{"compound": "ZrNi", "space_group": "I4/m", "system": "no spin", "method": "GGA-PBE", "energy of formation [eV per atom]": -0.4, "experiment": "ZrNi (Cmcm): formation enthalpy = -97.1 kJ/mol (powder, calorimetry)"}
{"compound": "trigonal NbFeI6", "space_group": "P-31m, trigonal", "method": "r2SCAN+U", "energy of formation [eV per atom]": -0.5}
{"compound": "tetragonal SrNa2As2", "space_group": "I4/mmm, tetragonal", "method": "r²SCAN", "energy of formation [eV per atom]": -0.8}
{"compound": "Li8Sb2O7", "space_group": "Cm", "method": "r²SCAN", "energy of formation [eV per atom]": -1.9}
{"compound": "BeSnF4", "space_group": "P4/n", "method": "rev-vdW-DF2", "energy of formation [eV per atom]": -2.8}
{"compound": "orthorhombic ScYS3", "space_group": "Pnma, orthorhombic", "method": "HSEsol", "energy of formation [eV per atom]": -2.3}
{"compound": "tetragonal Re4CeB4", "space_group": "P4_2/n, tetragonal", "method": "r²SCAN", "energy of formation [eV per atom]": -0.4}
{"compound": "hexagonal Yb5Ge3", "space_group": "P6_3/mcm, hexagonal", "method": "r²SCAN", "energy of formation [eV per atom]": -0.8}